1. MgCd2Sc6Ga3 (C2/m): HSE06 volume 20.4 Å³ per atom
2. C2H5N3O3 (Cc), at 1 GPa: rVV10 volume 7.9 Å³ per atom [experiment: C2H5N3O3 (Cc) at ambient pressure: volume 8.42 Å³/atom (77 K, diffraction)]